DFT results

Formula, Symmetry, System, lab value, Method, Calculated band gap [eV]
MgAl2S4, "R-3m, rhombohedral", -, "MgAl2S4 (Pnma): band gap = 4.14 eV (single crystal, 300 K, optical energy gap)", PBE+D3(BJ), 2.05
perovskite MgGeO3, "Pnma, orthorhombic", -, "MgGeO3 (Pbca): optical gap = 5.68 eV (polycrystal, 295 K, diffuse reflectance)", HSE06@PBE, 4.82
PbPTe3, "R-3, rhombohedral", "freestanding sheet, 1 layer", -, rSCAN, 1.31
ordered In0.5Ga0.5Te0.5Se0.25S0.25, "Cm, monoclinic", -, -, HSE06@PBE, 0.83